Simulation summary

Compound	Symmetry	Case	Functional	Remark	Result	observed
hexagonal AlNb2N	P6_3/mmc, #194	ε_biax = -1.2% in the (10-10) plane	DFT (PBEsol)	-	density of states N(E) averaged over approximately EF ± 0.2 eV 0.298 states/eV per atom; strain energy 4.767 meV/atom; half-trace of the in-plane stress tensor (compression negative) -4.530 GPa	-
C40 TaSi2	P6422	-0.75% biaxial strain in the (0001) plane	DFT (r2SCAN)	-	density of states N(E) averaged over approximately EF ± 0.2 eV 0.340 states/eV per atom; strain energy 2.314 meV/atom; half-trace of the in-plane stress tensor (compression negative) -3.412 GPa	-
orthorhombic Pd5Fe	Cmmm, #65	-	DFT (PBEsol)	-	density of states N(E) averaged over approximately EF ± 0.2 eV 0.949 states/eV per atom; spin polarization near the Fermi level -35.59 %; maximum atom-resolved spin moment 3.272 Bohr magnetons; E_MCA (positive: easy axis, negative: easy plane) -0.079 meV/atom; K_MCA (> 0 for an easy axis) -0.893 MJ/m³; M_orb for the most magnetic atomic species 0.063 Bohr magnetons	-
tetragonal Al4InAs4Sb	I-4m2, #119	under biaxial strain of +2.4% in the (001) plane, other dimensions fixed	TASK	-	CBM effective mass 0.16 m0	-
monoclinic C4H10Se	P2_1, #4	at 3 GPa	DFT (LDA)	-	calculated energy band gap 3.64 eV	-
trigonal Ta2Na2Se3S	P3m1, #156	ε_biax = -1% in the (0001) plane	SevenNet-l3i5 (machine-learned potential)	-	strain energy 2.136 meV/atom; half-trace of the in-plane stress tensor (compression negative) -1.710 GPa	-
trigonal zinc monosulfide (ZnS)	P3m1, #156	ε_biax = -2% in the (10-10) plane	DFT (r2SCAN)	-	CBM effective mass 0.20 m0	unstrained ZnS (phase not stated): electron mass 0.28 m_e (at Γ)
Nb3Co3Cu4	P3m1	-	optPBE-vdW	-	calculated energy band gap 0.00 eV	-
monoclinic AgTa5	C2/m, #12	-	PET-OMAD-S (machine-learned potential)	without LO-TO splitting	maximum zone-center phonon frequency (no LO-TO splitting) 172 cm-1	-
RbMgAs	P4/nmm	-	hybrid DFT (HSE06)	-	ρ_calc 3.549 g/cm^3; mean nearest-neighbour distance 3.001 Å; a-axis length 4.603 Å; length of lattice vector c 8.158 Å; average nearest-neighbor distance at the 4-coordinate As site 2.724 Å	-
triclinic BiAu5S4	P-1, #2	-	DFT (PBEsol)	-	density of states N(E) averaged over approximately EF ± 0.2 eV 0.052 states/eV per atom	-
hexagonal PdCo7	P-6m2, #187	ε_biax = -0.5% in the (10-10) plane	MACE-MPA-0 (machine-learned potential)	-	strain energy 0.649 meV/atom; half-trace of the in-plane stress tensor (compression negative) -1.814 GPa	-
Si2CN4	Aea2	-	hybrid DFT (HSE06)	-	a-axis length 5.485 Å; unit-cell parameter b 13.90 Å; length of lattice vector c 4.858 Å; ρ_calc 2.227 g/cm^3; mean nearest-neighbour distance 1.488 Å; shortest Si–neighbor distance in the first coordination shell 1.689 Å	a = 5.44, b = 13.58, c = 4.81 Å (powder, diffraction, on the paper's own axes)
monoclinic Te2SeSO8	Cm, #8	ε_[010] = +1%, uniaxial	evGW0@r2SCAN	-	calculated lowest direct bandgap 4.808 eV	-
cubic NiMoNb2	Fm-3m, #225	-	DFT (r2SCAN)	doubtful: the cells may be in different spin or electronic states, so their differences needn't come from the stated change	bulk modulus B 208 GPa	-
HfSi3C4	Amm2	-	revTPSS	doubtful: it includes the strain energy of another functional's geometry	enthalpy of formation -0.13 eV per atom	-
TiPt2Al	P4/mmm	-	DFT (PBEsol)	-	lowest zone-centre optic mode frequency (negative when imaginary) 80.29 cm-1	-
triclinic disilver dimolybdate	-	-	PET-MAD-S 1.6 (machine-learned potential)	-	volume 13.6 Å³ per atom	volume 13.36 Å³/atom (diffraction)
orthorhombic Cu2Sr2O5	Pbam, #55	-	DFT (PBEsol)	-	density of states N(E) averaged over approximately EF ± 0.4 eV 0.560 states/eV per atom	-
tetragonal chromium(III) nitride (CrN)	I4/mmm, #139	ε_[100] = -1%, uniaxial	DFT (PBEsol)	-	density of states N(E) averaged over approximately EF ± 0.4 eV 0.787 states/eV per atom; maximum atom-resolved spin moment 2.115 Bohr magnetons; strain energy 1.017 meV/atom; longitudinal stress in uniaxial tension (+) or compression (−) -3.483 GPa	unstrained CrN (NaCl type): ordered moment 2.4 μB (for Cr, low temperature, neutron diffraction)
LiNbO3-type zinc tin trioxide	R3c, #161	ε_[1-100] = +3.6%, uniaxial	DFT (r2SCAN)	-	CBM effective mass 0.21 m0	-
monoclinic Pt2CoGe4	C2/m, #12	-	MACE-MPA-0 (machine-learned potential)	-	Voigt–Reuss–Hill shear modulus 51.42 GPa; polycrystalline Young's modulus (Hill) 135.6 GPa; isotropic Poisson ratio (VRH) 0.319; longitudinal sound velocity vl (polycrystalline) 4.279 km/s; speed of sound (shear waves, polycrystal) 2.206 km/s; Debye temperature derived from elastic moduli 288.3 K	-
hexagonal GaBN2	P-6m2, #187	at 1 GPa	HSE06+D3	doubtful	directional harmonic mean hole mass ⟨1/mh*⟩⁻¹ 0.527 m0	-
monoclinic PbGe2Cl6	C2/m, #12	ε_[100] = -2%, uniaxial	rev-vdW-DF2	-	volume 32.1 Å³ per atom	-
trigonal RbGeBiI6	P312, #149	-	B1WC	-	calculated lowest direct bandgap 3.279 eV	-
rhombohedral NiCo3	R-3m, #166	ε_biax = +3% in the (0001) plane	DFT (LDA)	-	magnetic moment per atom 1.36 μB per atom	-
hexagonal Ir3UB2	P6/mmm, #191	ε_[0001] = +1.5%, uniaxial	DFT (PBEsol)	-	magnetic moment per atom 0.31 μB per atom	-
trigonal Mn6O	P-31m, #162	ε_[11-20] = -0.75%, uniaxial	DFT (r2SCAN)	-	average Poisson strain 0.242 %	-
orthorhombic Pt2Mg4YSr	Amm2, #38	-	hybrid DFT (HSE06)	-	calculated energy band gap 0.00 eV	-
triclinic Sb4Te4Se3S	P1, #1	uniaxial ε_[010] = -3%, ε⊥ = 0	DFT (PBEsol)	-	strain energy 3.121 meV/atom; longitudinal stress in uniaxial tension (+) or compression (−) -1.046 GPa	-
HfFePb	Pnma	-	PBEsol+DMFT	-	calculated energy band gap 0.00 eV	-
α-PtTi	-	ε_[010] = +1.5%, uniaxial	SG4	-	reflectivity at 589 nm 48.99 %; optical constant n at 589 nm 3.351; absorption index k at 589 nm 2.711; optical constant n at 193 nm 1.512; absorption index k at 193 nm 2.490	-